rhombohedral In₂Sr₂Ba₃Se₆ [R3̄m, no. 166] / r2SCAN / calculated energy band gap: 1.61 eV
rhombohedral PtOs₃CaSb₁₂ [R3̄, no. 148] / r2SCAN / calculated energy band gap: 0.29 eV
cubic Cs₂AlReC₆N₆ [Fm3̄m, no. 225] / DD-r2SCANH with spin-orbit coupling / calculated energy band gap: 4.67 eV
CsAu3 [P-62m] / rev-vdW-DF2 / calculated energy band gap: 0.00 eV
trigonal ordered Ga₀.₅Al₀.₅Ge₀.₅Si₀.₅As [P3m1, no. 156] / an optimally tuned hybrid with spin-orbit coupling / calculated energy band gap: 1.16 eV
CuTiO3 [P-1] / HSEsol / calculated energy band gap: 3.29 eV
monoclinic Bi₃SbS₆ [Pc, no. 7] / HSE06 / calculated energy band gap: 0.75 eV
monoclinic Ga₂AuAgTe₄ [Pc, no. 7] / r2SCAN+rVV10 / calculated energy band gap: 0.43 eV
tetragonal RuSrBa₂H₆O [P4/mbm, no. 127] / r2SCANh / calculated energy band gap: 3.54 eV
orthorhombic SOF₂ [P2₁2₁2₁, no. 19] / optB86b-vdW / calculated energy band gap: 4.99 eV
monoclinic ordered KGa₀.₅Al₀.₅Sn₂ [Cc, no. 9] / HSE06 / calculated energy band gap: 0.74 eV
monoclinic Re₃V₅Hf₂Lu₆B₃₂ [Pm, no. 6] / HSE06 / calculated energy band gap: 0.00 eV
monoclinic Fe₂O₃ [C2/m, no. 12] / HSE06 / calculated energy band gap: 3.16 eV [experiment: Fe2O3 (R-3c): band gap 2.1 eV (300 K)]
GeSi2O6 [C2] / HSE06 / calculated energy band gap: 6.12 eV
AgAuZn2 [P4/mmm] / r2SCAN / calculated energy band gap: 0.00 eV
orthorhombic TaCaSi₄C₂N₅ [Cmc2₁, no. 36] / HSE06 / calculated energy band gap: 2.22 eV
rhombohedral AlGaO₃ [R3c, no. 161] / G0W0 with spin-orbit coupling / calculated energy band gap: 6.89 eV [experiment: AlGaO3 (alloy, R-3c): band gap 6.45 eV (film, XPS energy-loss onset)]
rhombohedral Be₄CuN₃ [R3̄m, no. 166] / r2SCAN+rVV10 / calculated energy band gap: 1.14 eV
cubic Co₄B₆O₁₃ [I4̄3m, no. 217] / r2SCAN+U / calculated energy band gap: 3.64 eV
rhombohedral ZnMgGe₃Te₅ [R3m, no. 160] / HSE06 / calculated energy band gap: 1.40 eV
rhombohedral Re₂Mo₂N [R3̄m, no. 166] / r2SCAN+rVV10 / calculated energy band gap: 0.00 eV
monoclinic MoV₂SnSrO₁₁ [Cc, no. 9] / r2SCAN / calculated energy band gap: 2.86 eV
monoclinic TiSc₁₄S₁₈ [C2/m, no. 12] / r2SCAN / calculated energy band gap: 0.00 eV
orthorhombic PtPdBe₆Te₈ [Pmm2, no. 25] / HSE06 / calculated energy band gap: 0.72 eV